Crystal & Space group & System & Method & Remark & Result & experimental value \\
\hline
InSb2Zn2 & I4/mmm & - & HSEsol+SOC & - & calculated energy gap 0.0 eV & - \\
Ge2Ir2Ru5Si2 & P3m1 & - & r2SCAN & doubtful: it includes the strain energy of another functional's geometry & formation energy -0.1 eV/atom & - \\
TiTaNiSi5 & P4/mmm & - & r2SCAN & - & D(E) averaged from about 0.2 eV below to about 0.2 eV above EF 0.580 states/eV per atom & - \\
CdPt5Si & P4/mmm & - & r2SCAN+SOC & - & formation energy -0.4 eV/atom & - \\
PdSnU & P6/mmm & - & PBEsol & without LO-TO splitting & highest optical phonon frequency at Γ 215 cm^-1 & - \\
NbMnNiAl & F-43m & - & HSE06 & doubtful: a missing or small moment may come from starting with too little spin, or none & C44 134.4 GPa & - \\
Al5Ru3 & C2/m & - & PBEsol & - & V/N 14 Å3/atom & - \\
Hf3Pt & Pm-3n & - & SevenNet-l3i5 (machine-learned potential) & - & longitudinal wave speed cL in a polycrystal 3.592 km/s; polycrystalline shear wave velocity 1.473 km/s; Debye temperature ΘD from the average sound velocity 184.2 K & - \\
Al3N4Ti & Pm-3m & - & WC & - & D(E) averaged from about 0.2 eV below to about 0.2 eV above EF 0.170 states/eV per atom & - \\
Pb4Mg2Se5Te & P-3m1 & +2.4% biaxial strain in the (11-20) plane, other dimensions held & AK13 & - & calculated lowest direct band-gap energy E_dir 1.794 eV & - \\
hexagonal potassium bismuthide & P63/mmc & pressure: 2 GPa & PET-OMAD-S+D3(BJ) (machine-learned potential) & - & V/N 36 Å3/atom & K3Bi (P63/mmc) at ambient pressure: volume = 45.17 Å³/atom (diffraction) \\
AgC8CuP6 & Cm & - & r2SCAN+D3(BJ) & - & V/N 19 Å3/atom & - \\
R-phase NiTi & P-3 & under +3.38% shear between [0001] and [1-100] & r2SCAN & - & D(E) averaged from about 0.4 eV below to about 0.4 eV above EF 1.079 states/eV per atom; strain energy per atom 2.166 meV per atom; σ_shear 1.564 GPa & - \\
Ba3Ag2Bi4 & C2/m & - & r2SCAN & without LO-TO splitting & highest optical phonon frequency at Γ 139 cm^-1 & - \\
AlNSe2Zn2 & Cmc21 & - & WC & - & calculated energy gap 1.7 eV & - \\
BNi6Ti2 & Fm-3m & - & r2SCAN & - & density ρ 7.604 g/cm3; nearest-neighbor distance averaged over all atoms 2.089 angstrom; lattice constant a 7.372 angstrom; average first-shell bond length around the Ni site 1.941 angstrom & - \\
stannite Cu2SiTe4Zn & I-42m & - & M06-HF & - & calculated lowest direct band-gap energy E_dir 6.038 eV & band gap = 1.47 eV (tetragonal) \\
S4Se2SnTa2 & P3m1 & under biaxial strain of +2.4% in the (0001) plane, other dimensions fixed & OFR2 & - & D(E) averaged from about 0.2 eV below to about 0.2 eV above EF 0.724 states/eV per atom & - \\
germanium carbide & R3m & - & r2SCAN & - & direction-averaged hole mass mh (harmonic mean) 0.433 m0 & - \\
CuAl2-type iron distannide & - & under +4.5% shear between [100] and [001] & HSE06 & - & D(E) averaged from about 0.2 eV below to about 0.2 eV above EF 0.258 states/eV per atom; spin polarization near the Fermi level 6.45 %; maximum site-projected spin moment 2.671 Bohr magnetons & unstrained FeSn2 (I4/mcm): ordered moment = 1.7 μB (for Fe, at 5 K) \\
Ir3Pd5 & C2/c & - & r2SCAN & - & V/N 15 Å3/atom & - \\
Mo2N2RuSi & P4mm & - & r2SCAN & - & formation energy -0.3 eV/atom & - \\
2H-CuAlO2 & P63/mmc & - & LDA & - & CBM effective mass 0.71 m0 & - \\
MnFe3 & R-3m & +2.4% uniaxial strain along [0001], other dimensions held & PBEsol & doubtful & strain energy per atom 7.316 meV per atom & - \\